Compound; Symmetry; Case; Functional; Remark; Result; experiment
lithium chloride; P6₃mc; -; PBEsol; -; "crystal density 1.749 g/cm^3; mean NN distance 2.355 angstrom; lattice parameter a 3.881 angstrom; lattice constant c 6.168 angstrom; mean distance between the lithium site and the 4 closest atoms 2.356 angstrom"; "LiCl (Fm-3m): density = 2.068 g/cm³ (single crystal, 295 K); LiCl (P63mc): a = 3.852, c = 6.118 Å (film, 223 K, powder X-ray diffraction)"
cubic double perovskite Cs₂InBiBr₆; -; -; PBEsol; -; "crystal density 4.487 g/cm^3; mean NN distance 3.116 angstrom; lattice parameter a 11.65 angstrom; mean distance between the bismuth site and the 6 closest atoms 2.850 angstrom"; -
hexagonal tungsten disilicide; P6₂22; -; PBEsol; -; "crystal density 9.945 g/cm^3; mean NN distance 2.564 angstrom; lattice parameter a 4.583 angstrom; lattice constant c 6.611 angstrom; mean distance between the tungsten site and the 10 closest atoms 2.618 angstrom"; density = 10.12 g/cm³ (CrSi2 type (C40), X-ray density), a = 4.614, c = 6.414 Å (CrSi2 type, hexagonal, 300 K)
ZrMoN₂; R3̄m; -; PBE; -; "crystal density 8.048 g/cm^3; mean NN distance 2.228 angstrom; lattice parameter a 3.197 angstrom; lattice constant c 15.04 angstrom; mean distance between the zirconium site and the 6 closest atoms 2.238 angstrom"; -
orthorhombic lanthanum chromium oxide; -; (110)-layered antiferromagnetic order; PBE; -; "crystal density 6.662 g/cm^3; mean NN distance 2.076 angstrom"; LaCrO3 (Pnma): density = 6770 kg/m³ (298 K, from lattice constants)
MgCd₂Cu₃O₆; P3m1; -; PBE; -; "crystal density 5.646 g/cm^3; mean NN distance 2.033 angstrom; lattice parameter a 3.520 angstrom; lattice constant c 14.69 angstrom; mean distance between the copper site and the 4 closest atoms 2.045 angstrom"; -
CdHgPbSe3; P-6; -; PBE; -; "crystal density 7.373 g/cm^3; mean NN distance 2.886 angstrom; lattice parameter a 7.315 angstrom; lattice constant c 3.680 angstrom; mean distance between the cadmium site and the 6 closest atoms 2.864 angstrom"; -
TaV₂N₃; P6̄m2; -; PBE; -; "crystal density 9.479 g/cm^3; mean NN distance 2.114 angstrom; lattice parameter a 2.832 angstrom; lattice constant c 8.196 angstrom; mean distance between the vanadium site and the 6 closest atoms 2.096 angstrom"; -
HfCu₂Al; P4mm; -; PBE; -; "crystal density 9.086 g/cm^3; mean NN distance 2.614 angstrom; lattice parameter a 3.074 angstrom; lattice constant c 6.434 angstrom; mean distance between the hafnium site and the 14 closest atoms 2.976 angstrom"; -
CsBaI3; Pm-3m; -; PBEsol; -; "crystal density 3.728 g/cm^3; mean NN distance 3.583 angstrom; lattice parameter a 6.618 angstrom; mean distance between the barium site and the 6 closest atoms 3.309 angstrom"; CsBaI3 (phase not stated): density = 4.8 g/cm³ (single crystal, Eu-doped)
ordered HgTe₀.₅S₀.₅; P4/mmm; -; PBE; -; "crystal density 9.539 g/cm^3; mean NN distance 3.075 angstrom; lattice parameter a 3.490 angstrom; lattice constant c 8.015 angstrom; mean distance between the mercury site and the 13 closest atoms 3.289 angstrom"; -
normal spinel magnesium indium oxide; -; -; r2SCAN; -; "crystal density 5.902 g/cm^3; mean NN distance 2.074 angstrom; lattice parameter a 8.945 angstrom; mean distance between the magnesium site and the 4 closest atoms 2.031 angstrom"; a = 8.83 Å (H1_1 (spinel type), diffraction)
zinc-blende HgSe; F-43m; -0.75% biaxial strain in the (001) plane; r2SCAN; -; "crystal density 7.882 g/cm^3; mean NN distance 2.675 angstrom; minimum distance from Hg to its nearest neighbors 2.675 angstrom; longest center-to-vertex distance in the Hg coordination polyhedron 2.675 angstrom; strain along the (001) plane normal 1.153 %"; unstrained HgSe (cubic, F-43m): density = 8.26 g/cm³
IrSi₂; Fm3̄m; -1.2% uniaxial strain parallel to [001]; r2SCAN; -; "crystal density 9.009 g/cm^3; mean NN distance 2.459 angstrom; minimum distance from Si to its nearest neighbors 2.459 angstrom; longest center-to-vertex distance in the Si coordination polyhedron 2.459 angstrom; mean transverse normal strain 0.585 %"; -
cubic Laves phase LuAl2; Fd-3m; +1.5% biaxial strain in the (001) plane; PBE; -; "crystal density 6.360 g/cm^3; mean NN distance 2.907 angstrom; minimum distance from Lu to its nearest neighbors 3.209 angstrom; longest center-to-vertex distance in the Lu coordination polyhedron 3.386 angstrom; strain along the (001) plane normal -0.615 %"; unstrained LuAl2 (Fd-3m): density = 6.552 g/cm³ (X-ray density)
fluorite-type nickel disilicide; -; -1.5% uniaxial strain parallel to [001]; r2SCAN; -; "crystal density 4.912 g/cm^3; mean NN distance 2.328 angstrom; minimum distance from Si to its nearest neighbors 2.328 angstrom; longest center-to-vertex distance in the Si coordination polyhedron 2.328 angstrom; mean transverse normal strain 0.613 %"; unstrained NiSi2 (Fm-3m): density = 4.83 g/cm³
ordered ReS₀.₅Se₁.₅; P3m1; -; PBE+D3(BJ); -; "crystal density 9.632 g/cm^3; mean NN distance 2.482 angstrom; lattice parameter a 3.180 angstrom; lattice constant c 12.63 angstrom; mean distance between the rhenium site and the 6 closest atoms 2.502 angstrom"; -
CuPt-ordered InGaSb2; R3m; -; PBEsol; -; "crystal density 5.624 g/cm^3; mean NN distance 2.694 angstrom; lattice parameter a 4.467 angstrom; lattice constant c 21.94 angstrom; mean distance between the antimony site and the 4 closest atoms 2.739 angstrom"; -
In₂Sn₂O₇; Fd3̄m; -; r2SCAN; -; "crystal density 7.175 g/cm^3; mean NN distance 2.085 angstrom; lattice parameter a 10.23 angstrom; mean distance between the tin site and the 6 closest atoms 2.036 angstrom"; -
ordered In₀.₅Ga₀.₅S; P3m1; -; PBE+D3(BJ); -; "crystal density 4.326 g/cm^3; mean NN distance 2.445 angstrom; lattice parameter a 3.731 angstrom; lattice constant c 31.68 angstrom; mean distance between the sulfur site and the 3 closest atoms 2.445 angstrom"; -
EuSnN₂; P3m1; -; PBEsol; -; "crystal density 7.051 g/cm^3; mean NN distance 2.146 angstrom; lattice parameter a 3.704 angstrom; lattice constant c 5.919 angstrom; mean first-shell distance at the Sn site 2.038 angstrom"; -
SnZrSiO₆; P2; -; PBE; -; "crystal density 2.984 g/cm^3; mean NN distance 1.775 angstrom; lattice parameter a 5.632 angstrom; lattice parameter b 6.387 angstrom; lattice constant c 5.778 angstrom; angle β between the conventional lattice vectors a and c 116.6 °"; -
Sr₂HfPbO₆; Fm3̄m; -; r2SCAN; -; "crystal density 7.530 g/cm^3; mean NN distance 2.235 angstrom; lattice parameter a 8.337 angstrom; mean distance between the lead site and the 6 closest atoms 2.121 angstrom"; -
NiW; P4/mmm; -; PBEsol; -; "crystal density 15.55 g/cm^3; mean NN distance 2.632 angstrom; lattice parameter a 2.643 angstrom; lattice constant c 3.707 angstrom; mean distance between the tungsten site and the 12 closest atoms 2.636 angstrom"; -
MnPdNi₂; R3m; -; PBEsol; not the ground state; "crystal density 9.839 g/cm^3; mean NN distance 2.478 angstrom; lattice parameter a 2.570 angstrom; lattice constant c 24.67 angstrom; mean distance between the manganese site and the 12 closest atoms 2.550 angstrom"; -
cubic rubidium magnesium fluoride; -; -; r2SCAN; -; "crystal density 4.167 g/cm^3; mean NN distance 2.193 angstrom; lattice parameter a 4.051 angstrom; mean distance between the rubidium site and the 12 closest atoms 2.864 angstrom"; -
InAuSb₂; P3m1; -; PBEsol; -; "crystal density 7.463 g/cm^3; mean NN distance 2.694 angstrom; lattice parameter a 4.280 angstrom; lattice constant c 7.789 angstrom; mean distance between the gold site and the 4 closest atoms 2.668 angstrom"; -
CaZrGa₂Si₂; Imm2; -; PBE; -; "crystal density 4.739 g/cm^3; mean NN distance 2.567 angstrom; lattice parameter a 3.987 angstrom; lattice parameter b 4.062 angstrom; lattice constant c 14.15 angstrom; mean first-shell distance at the Ga site 2.327 angstrom"; -
Cu3Au-type ZrIr₃; -; -; PBE; -; "crystal density 17.72 g/cm^3; mean NN distance 2.807 angstrom; lattice parameter a 3.970 angstrom; mean distance between the zirconium site and the 12 closest atoms 2.807 angstrom"; a = 3.943 Å (Cu3Au type)
AgCrO2; C2/m; -; PBE; -; "crystal density 6.564 g/cm^3; mean NN distance 2.033 angstrom; lattice parameter a 5.112 angstrom; lattice parameter b 3.014 angstrom; lattice constant c 6.508 angstrom; angle β between the conventional lattice vectors a and c 104.5 °"; AgCrO2 (delafossite type, R-3m): density = 6.63 g/cm³
Mg5Zn3Se6Te2; P1; P1 order with 54% unlike pairs; LDA; -; "crystal density 4.260 g/cm^3; mean NN distance 2.491 angstrom; lattice parameter a 7.964 angstrom; lattice parameter b 7.965 angstrom; lattice constant c 8.308 angstrom"; -
Mn₃Co₃AsP₂; P6̄; -; PBEsol; -; "crystal density 7.809 g/cm^3; mean NN distance 2.274 angstrom; lattice parameter a 5.871 angstrom; lattice constant c 3.409 angstrom; mean distance between the cobalt site and the 4 closest atoms 2.246 angstrom"; -